Task: estimate the r2SCAN meta-GGA result for In<sub>2</sub>AlAsSb<sub>2</sub> in P3m1, trigonal (+2% biaxial strain in the (0001) plane).
Answer: atomic volume 32 Å³ per atom

Q: What does DFT-LDA give for KLiPb<sub>2</sub>Cl<sub>6</sub> in P4/mmm, tetragonal?
A: The atomic volume is 33 Å³ per atom.

Q: What does PET-OMAD-S (machine-learned potential) give for Tl2In2IClBr2 in P4mm?
A: The atomic volume is 30 Å³ per atom.

Task: estimate the SevenNet-0 (machine-learned potential) result for AgDyO<sub>2</sub> in I4<sub>1</sub>/amd, tetragonal.
Answer: atomic volume 15 Å³ per atom

Task: estimate the PET-MAD-S 1.6+D3(BJ) (machine-learned potential) result for Sn<sub>3</sub>S<sub>5</sub>Se in P3m1, trigonal.
Answer: atomic volume 23 Å³ per atom

Q: What does vdW-DF-C09 give for TiSi3O8 in C2/m?
A: The atomic volume is 9 Å³ per atom.

Task: estimate the revPBE result for tetragonal Ruddlesden-Popper Sr<sub>3</sub>Hf<sub>2</sub>O<sub>7</sub>.
Answer: atomic volume 15 Å³ per atom

Q: What does DFT (PBEsol) give for ScAuSi in P-6m2, hexagonal?
A: The atomic volume is 17 Å³ per atom.
Experimentally, ScAuSi (P-6m2) has a volume of 17.42 Å³/atom (diffraction).

Q: What does PBE+D3(BJ) give for CdCl<sub>2</sub> in P4<sub>2</sub>/nmc, tetragonal?
A: The atomic volume is 25 Å³ per atom.
Experimentally, CdCl2 (R-3m) has a volume of 24.94 Å³/atom (diffraction).

Task: estimate the DFT (PBEsol) result for LiLaZn<sub>4</sub>Ge<sub>4</sub> in P4mm, tetragonal (+3% uniaxial strain along [110]).
Answer: atomic volume 19 Å³ per atom

Q: What does DFT (PBEsol) give for In<sub>2</sub>Ga<sub>3</sub>As<sub>5</sub> in R3m, rhombohedral (+3% biaxial strain in the (0001) plane)?
A: The atomic volume is 26 Å³ per atom.

Task: estimate the EAM (force field) result for TiMoAl<sub>2</sub> in Pmmm, orthorhombic (at 3 GPa).
Answer: atomic volume 17 Å³ per atom

Q: What does r2SCAN meta-GGA give for LuScSi<sub>2</sub>O<sub>7</sub> in C2, monoclinic?
A: The atomic volume is 12 Å³ per atom.

Task: estimate the DFT (PBE) result for Ca<sub>2</sub>Fe<sub>2</sub>Ge in C2, monoclinic.
Answer: atomic volume 21 Å³ per atom

Q: What does DFT (PBEsol) give for InAlN<sub>2</sub> in P3m1, trigonal?
A: The atomic volume is 13 Å³ per atom.

Task: estimate the GFN1-xTB (tight binding) result for Ga<sub>2</sub>PAs in R3m, rhombohedral.
Answer: atomic volume 23 Å³ per atom

Task: estimate the r2SCAN+rVV10 result for rock-salt SnSe.
Answer: atomic volume 27 Å³ per atom
Experiment gives SnSe (Fm-3m) a volume of 27.27 Å³/atom (diffraction).

Task: estimate the DFT (PBEsol) result for PdGe<sub>2</sub> in Cmce, orthorhombic.
Answer: atomic volume 17 Å³ per atom

Task: estimate the DFT (PBEsol) result for VNbCN in P4/mmm, tetragonal (-1.2% biaxial strain in the (001) plane).
Answer: atomic volume 10 Å³ per atom

Task: estimate the DFT (PBE) result for MnFe<sub>3</sub> in Pm-3m, cubic (+0.5% biaxial strain in the (001) plane) (remark: doubtful).
Answer: atomic volume 11 Å³ per atom

Task: estimate the r2SCAN meta-GGA result for InAlSb2 in P3m1.
Answer: atomic volume 32 Å³ per atom

Task: estimate the DFT-LDA result for diamond-cubic Ge in Fd-3m.
Answer: atomic volume 23 Å³ per atom
In experiments on it, the volume is 22.63 Å³/atom (diffraction).

Task: estimate the DFT (PBEsol) result for YInN<sub>2</sub> in Cmmm, orthorhombic.
Answer: atomic volume 13 Å³ per atom

Q: What does PET-OMat-S (machine-learned potential) give for ZrTiH<sub>2</sub> in Pmm2, orthorhombic?
A: The atomic volume is 12 Å³ per atom.